Simulation summary

| Crystal | Space group | Case | measured | Functional | Remark | Volume [Å³ per atom] |
|---|---|---|---|---|---|---|
| ZnIn₂TiO₆ | R3, no. 146 | - | - | GGA-PBEsol | - | 12 |
| Cd4HgTe5 | R3m | - | - | DFT-LDA | - | 33 |
| MnPt | Pmma | - | MnPt (P4/mmm): volume 14.66 Å³/atom (diffraction) | MACE-MPA-0 (machine-learned potential) | not the ground state | 15 |
| GeSi11C2 | R3m | -1.6% uniaxial strain along [0001] | - | r2SCAN+rVV10 | - | 17 |
| TaRuAs | F-43m, no. 216 | - | - | DFT-LDA | - | 17 |
| TiAgZnSn | P4mm, no. 99 | - | - | HISS | - | 18 |
| Sn₄SSeTe₂ | R3m, no. 160 | +2.4% (11-20) biaxial strain | - | revPBE0 | - | 31 |
| SrCoO₆I | P312, no. 149 | - | - | SevenNet-l3i5 (machine-learned potential) | - | 14 |
| PbZn3Te4 | R3m | - | - | r²SCAN | - | 32 |
| Ga₅AlP₂As₄ | R3, no. 146 | +3.6% axial strain in the [1-100] direction | - | SevenNet-0 (machine-learned potential) | - | 23 |
| SrGaH5 | F-43m | - | - | r²SCAN | - | 11 |
| AgAlGeS₄ | I-4, no. 82 | - | - | DFT-LDA | - | 21 |
| scheelite-type LuVO₄ | - | - | LuVO4 (I41/amd): volume 12.80 Å³/atom (298 K, diffraction) | GGA-PBEsol | - | 11 |
| MgLaCu2 | Fm-3m | - | - | GGA-PBEsol | - | 20 |
| NaCaP | P-62m, no. 189 | - | - | GGA-PBEsol | - | 22 |
| PbSe₂ | Pa-3, no. 205 | -1.2% (111) biaxial strain | - | HSE | - | 31 |